Computed values

When TaNbW5Mo in R3m (under biaxial strain of +1.6% in the (0001) plane) is calculated with r²SCAN, the volume per atom is 16.7 Å3/atom.

When NaLaIrO4 in I4mm is calculated with GGA-PBE, the volume per atom is 13.5 Å3/atom.

We ran SevenNet-0 (machine-learned potential) on ZnSiO3 in Ibam (input structure in space group C2/c) and found that its volume per atom is 14.4 Å3/atom. Experimentally, ZnSiO3 (C2/c) has a volume of 11.05 Å³/atom (diffraction).

We ran optB88-vdW on SiGe in R-3m (under biaxial strain of +1.5% in the (0001) plane) and found that its volume per atom is 22.7 Å3/atom.

When Ba2ZrNbO6 in P4/mmm (uniaxial [001] strain of -4.5%) is calculated with GGA-PBE, the volume per atom is 14.2 Å3/atom.

When TaWMoC3 in P3m1 is calculated with MACE-MPA-0 (machine-learned potential), the volume per atom is 10.7 Å3/atom.

We ran MACE-MPA-0 (machine-learned potential) on KLaRu2O6 in Amm2 and found that its volume per atom is 12.7 Å3/atom.

When RbAuO2 in Cmcm is calculated with PET-OMAD-S (machine-learned potential), the volume per atom is 21.6 Å3/atom. Experiment gives it a volume of 20.89 Å³/atom (diffraction).

When Sc4Fe2InAl in Pmmm (-1.2% biaxial strain in the (010) plane) is calculated with MACE-MPA-0 (machine-learned potential), the volume per atom is 17.9 Å3/atom.

When B5N2As3 in Imm2 (at a pressure of 4 GPa) is calculated with GGA-PBE, the volume per atom is 10.1 Å3/atom.

We ran LAK on half-Heusler ScNiSb in F-43m and found that its volume per atom is 19.5 Å3/atom.

When Mg2C2O3S3 in C2 is calculated with RPBE, the volume per atom is 19.6 Å3/atom.